Q: What does linear response in r2SCAN give for Nb2H3 in Fdd2 (spin-orbit: if heavy)?
A: The electron-phonon coupling λ is 1.07.

Q: What does linear response in r2SCAN give for Zr₃Nb₃C in Fd3̄m (spin-orbit: if heavy)?
A: The electron-phonon coupling λ is 1.26.

Q: What does linear response in r2SCAN give for VB in I41/amd (spin-orbit: if heavy)?
A: The electron-phonon coupling λ is 0.23.

Task: estimate the linear response in r2SCAN result for Ti3N in P6322 (spin-orbit: if heavy).
Answer: electron-phonon coupling λ 0.24

Task: estimate the linear response in r2SCAN result for PaZr5N6 in C2/m.
Answer: electron-phonon coupling λ 0.66

Task: estimate the linear response in r2SCAN result for TaNb₄Cd₅ in Amm2.
Answer: electron-phonon coupling λ 0.82

Q: What does linear response in r2SCAN give for Nb₄CoSi in P4/mcc (spin-orbit: if heavy)?
A: The electron-phonon coupling λ is 0.73.

Q: What does linear response in PBEsol give for Ti₂V₃C₅ in R3̄m?
A: The electron-phonon coupling λ is 0.76.

Task: estimate the linear response in r2SCAN result for Ti4SiN3 in P63/mmc.
Answer: electron-phonon coupling λ 0.64

Task: estimate the linear response in PBEsol result for La₃S₄ in I4̄3d.
Answer: electron-phonon coupling λ 1.18

Q: What does linear response in PBEsol give for BeNbTe in Cmcm?
A: The electron-phonon coupling λ is 0.93.

Task: estimate the linear response in r2SCAN result for AlTi₃Nb₂N₃ in P4/mmm (spin-orbit: if heavy).
Answer: electron-phonon coupling λ 0.60

Task: estimate the linear response in r2SCAN result for PS₂ in P3̄m1 (spin-orbit: if heavy).
Answer: electron-phonon coupling λ 0.93

Q: What does linear response in r2SCAN give for MgAl₃ in P4/mmm (spin-orbit: if heavy)?
A: The electron-phonon coupling λ is 0.42.

Task: estimate the linear response in r2SCAN result for Zn₂GaAl₂ in I4/mmm (spin-orbit: if heavy).
Answer: electron-phonon coupling λ 0.60

Task: estimate the linear response in r2SCAN result for Cu7Be6 in R-3m (spin-orbit: if heavy).
Answer: electron-phonon coupling λ 0.40

Q: What does linear response in r2SCAN give for PdBe₂ in R3̄m (spin-orbit: if heavy)?
A: The electron-phonon coupling λ is 0.41.

Task: estimate the linear response in r2SCAN result for NbGe2 in P6222.
Answer: electron-phonon coupling λ 0.75
In the lab, it shows an electron–phonon coupling constant of 0.51 (by McMillan's formula from the critical temperature, from the heat capacity, on a single crystal).

Task: estimate the linear response in r2SCAN result for Y₂ZrBeB₅ in P6̄m2 (spin-orbit: if heavy).
Answer: electron-phonon coupling λ 0.52

Q: What does linear response in r2SCAN give for Ti₄Al₂CO in P3̄m1?
A: The electron-phonon coupling λ is 0.36.

Task: estimate the linear response in PBEsol result for BaRu₂B₂ in I4/mmm.
Answer: electron-phonon coupling λ 0.66

Task: estimate the linear response in r2SCAN result for Pb3Sn in P63/m.
Answer: electron-phonon coupling λ 2.24

Task: estimate the linear response in PBEsol result for Co₃BeSi₄ in C2/m.
Answer: electron-phonon coupling λ 0.46

Task: estimate the linear response in r2SCAN result for RbMnN₂ in Fd3̄m.
Answer: electron-phonon coupling λ 0.79